Computed values

When Ag2ScInS4 [I-4] is calculated with WC, the volume is 23.7 Å³/atom.
We ran PET-OMat-S (machine-learned potential) on MgZn5Te6 [P3m1] (-0.8% equibiaxial strain in (10-10)) and found that its volume is 30.1 Å³/atom.
We ran HSEsol on Sn3CSi [R3m] and found that its volume is 22.6 Å³/atom.
When Hf2GaN [P6_3/mmc] is calculated with GGA-PBEsol, the volume is 15.1 Å³/atom.
When MgInAlTe4 [I-4] (-2% uniaxial strain parallel to [100]) is calculated with r²SCAN, the volume is 34.1 Å³/atom.
We ran PET-OMAD-S (machine-learned potential) on ordered CdSiP1.5As0.5 [C2] and found that its volume is 21.6 Å³/atom.
We ran GGA-PBEsol on Sc3Ir2Cu [Cmmm] and found that its volume is 16.3 Å³/atom.
When CoPtCu10 [C2/m] is calculated with HSE, the volume is 12.4 Å³/atom.
When Ti2O (dititanium oxide) [Cmcm] is calculated with MACE-MPA-0 (machine-learned potential), the volume is 11.9 Å³/atom.
We ran GGA-PBEsol on Ba2CrNbS4O2 [I4/mmm] (remark: not the ground state) and found that its volume is 18.6 Å³/atom.
We ran HSE12s on Mn2HgSeTe2 [Cm] (remark: not the ground state) and found that its volume is 31.6 Å³/atom.
We ran HSE on Pd3Mg [R-3m] and found that its volume is 15.3 Å³/atom.
We ran r²SCAN on MgIn2S4 (magnesium indium sulfide) [P-42m] and found that its volume is 25.3 Å³/atom. Measurements on MgIn2S4 (Fd-3m) find a volume of 21.80 Å³/atom (diffraction).
When ZnGa2Se4 (zinc gallium selenide) [P-42m] is calculated with r²SCAN, the volume is 24.0 Å³/atom.
We ran TM on MoAs2 (molybdenum diarsenide) [P-6m2] and found that its volume is 18.5 Å³/atom. In the lab, MoAs2 (C2) shows a volume of 16.77 Å³/atom (diffraction).
We ran HSE on CdP2 [Pna21] (+1.2% biaxial strain in the (001) plane) and found that its volume is 23.8 Å³/atom. Experimentally, unstrained CdP2 (Pna21) has a volume of 23.07 Å³/atom (diffraction).